Simulation summary

r2SCAN+D3(BJ) predicts that orthorhombic C₅H₁₀CdN₄O₄S₂ (P2₁2₁2₁) (under 6 GPa) has a volume of 9.1 Å³/atom. PBEsol gives tetragonal Cd₃Be₂S₃Te₂ (I-4m2) a volume of 23.5 Å³/atom. rev-vdW-DF2 gives tetragonal calcium gallium antimonide (CaGa₂Sb) (P4/mmm) a volume of 23.0 Å³/atom. PBEsol gives tetragonal tin mercury zinc sulfide (SnHgZn₂S₄) (I-42m) (-1% isotropic strain within the (001) plane) a volume of 23.4 Å³/atom. PBEsol predicts that hexagonal indium copper scandium oxide (InCuSc₂O₄) (P-6m2) has a volume of 13.4 Å³/atom. r2SCAN predicts that CGe8Si3 (P3m1) has a volume of 20.2 Å³/atom. r2SCAN gives triclinic ordered Sr₀.₅Ca₀.₅Sn₀.₅Ge₀.₅Se₂ (P1) a volume of 28.2 Å³/atom. PET-OMat-S (machine-learned potential) gives cubic silver tantalate a volume of 12.8 Å³/atom. Experimentally, AgTaO3 (R3c) has a volume of 12.10 Å³/atom (diffraction). r2SCAN gives Ba2AuAg3Ge4 (P-4m2) (at 1.5 GPa) a volume of 22.5 Å³/atom. PET-OMat-S (machine-learned potential) predicts that tetragonal HfIr₅In₄ intermetallic (P4/mmm) has a volume of 17.3 Å³/atom. rigid-ion Morse (force field) gives monoclinic magnesium orthostannate (C2/m) a volume of 11.6 Å³/atom. PBEsol predicts that monoclinic cesium mercury sulfide (Cs₂Hg₂S₃) (C2/m) has a volume of 31.1 Å³/atom.